Computed values

DFT-HSE06 run on tetragonal Pt₃RhNb₄(110) surface (space group P4/mmm, no. 123), 7.9 Å thin film finished: calculated bandgap = 0.00 eV
DFT-HSE06 run on tetragonal Ti₈Si(100) surface (space group I4/mmm, no. 139), 4.3 Å thin film finished: calculated bandgap = 0.00 eV
DFT (LDA) run on Ir₂O₂F₃, film, in (001) orientation,, ~11 Å thick, indexed on the ordered crystal's axes, outermost F replaced by Br finished: calculated bandgap = 0.00 eV
DFT-HSE06 run on rhombohedral BiSn₃Au₃(0001) surface (space group R-3, no. 148), 12.1 Å thin film finished: calculated bandgap = 0.00 eV
GW (G₀W₀@r2SCAN) run on orthorhombic Ag₂SiSeTe₂ (space group Cmc2₁, no. 36) finished: calculated bandgap = 1.16 eV
DFT-HSE06 run on tetragonal Cu₃RuY₄(110) surface (space group P4/mmm, no. 123), 7.2 Å thin film finished: calculated bandgap = 0.00 eV
PBEsol+DMFT run on monoclinic CuPbSrO₃ (space group C2/c, no. 15) (remark: doubtful: the cells may be in different spin or electronic states, so their differences needn't come from the stated change) finished: calculated bandgap = 0.00 eV
DFT-r2SCAN run on PbTe2 (space group Pnnm), (001) surface, 9.5 Å film finished: calculated bandgap = 0.80 eV
DFT-PBEsol run on tetragonal ordered Hf₀.₈Zr₀.₂C (space group I4/m, no. 87) finished: calculated bandgap = 0.00 eV
HSE12s run on monoclinic PtHf₂Se₃Te₃ (space group Cm, no. 8), two-dimensional structure, 2-layer (remark: doubtful: the cells may differ in a second way, such as a distortion that only some of them made, so their differences needn't come from the stated change) finished: calculated bandgap = 0.77 eV
DFT-HSE06 run on double perovskite OsScCa₂O₆(010) surface, 5.6 Å thin film (remark: not the ground state) finished: calculated bandgap = 2.42 eV
DFT-PBEsol run on CaBi2O4 (space group C2/m), (001) surface, 12.2 Å film finished: calculated bandgap = 2.04 eV
DFT-HSE06 run on tetragonal ordered MgS₀.₅Te₀.₅ (space group I-42d, no. 122) finished: calculated bandgap = 3.35 eV
DFT-HSE06 run on orthorhombic SnSc₂MgSi (space group Pmc2₁, no. 26) finished: calculated bandgap = 0.00 eV
DFT-r2SCAN run on ZnNiIrSr, film, in (11-20) orientation,, around 8 Å in thickness finished: calculated bandgap = 0.00 eV
DFT-PBEsol run on rhombohedral PdPt₂Si₄(10-11) surface (space group R-3m, no. 166), 9.9 Å thin film finished: calculated bandgap = 0.00 eV
DFT-HSE06 run on monoclinic Al₂Ga₂Mn₃(100) surface (space group C2/m, no. 12), 8.1 Å thin film finished: calculated bandgap = 0.00 eV
vdW-DF2 run on orthorhombic Ga₂BN₃ (space group Imm2, no. 44) finished: calculated bandgap = 3.01 eV
HSE06+D3 run on orthorhombic ZnSn₃O₄ (space group Amm2, no. 38), two-dimensional structure, 2-layer finished: calculated bandgap = 2.05 eV
DFT-HSE06 run on cubic CoKRb₂H₆(110) surface (space group Fm-3m, no. 225), 5.9 Å thin film finished: calculated bandgap = 2.83 eV
N12-SX run on HfTe5 (space group Cm) finished: calculated bandgap = 0.63 eV; vs measured: HfTe5 (Cmcm): band gap = 0.03 eV (single crystal, 185 K, ARPES)
DFT-HSE06 run on tetragonal Ni₂Nb(001) surface (space group I4/mmm, no. 139), 15.6 Å thin film finished: calculated bandgap = 0.00 eV
HSE06+D3(BJ) run on TaW2S3Se3 (space group Cm) finished: calculated bandgap = 0.00 eV
DFT-HSE06 run on CoCu2Al4, (100) film, about 12 Å thick (on the ordered crystal's own axes), with Sn for the outermost Al finished: calculated bandgap = 0.00 eV
DFT-HSE06 run on orthorhombic Ni₃RhRu₄ (space group Imm2, no. 44) finished: calculated bandgap = 0.00 eV
revM06 run on monoclinic copper(I) tetrabromoaluminate (space group C2, no. 5) finished: calculated bandgap = 6.08 eV; vs measured: CuAlBr4 (P-42c): optical gap = 4.39 eV (powder, diffuse reflectance onset)
N12 run on tetragonal Al₂BaTe₄(101) surface (space group P4/nbm, no. 125), 5.2 Å thin film finished: calculated bandgap = 2.12 eV
N12 run on orthorhombic Zn₃Hg₂CdSe₆ (space group Pmm2, no. 25) finished: calculated bandgap = 0.24 eV
DFT-HSE06 run on SrPd4Bi2, (001) film, about 11 Å thick (on the ordered crystal's own axes), with Sn for the outermost Bi finished: calculated bandgap = 0.00 eV
DFT-HSE06 run on monoclinic Hf₅YN₆(010) surface (space group C2/m, no. 12), 14.5 Å thin film finished: calculated bandgap = 0.00 eV
DFT-PBEsol run on monoclinic SnZnY₂(010) surface (space group P2₁/m, no. 11), 4.2 Å thin film finished: calculated bandgap = 0.00 eV
DFT-PBEsol run on AuNi, film, in (001) orientation,, ≈14 Å thick, Au → Pd substitution at the outermost Au sites finished: calculated bandgap = 0.00 eV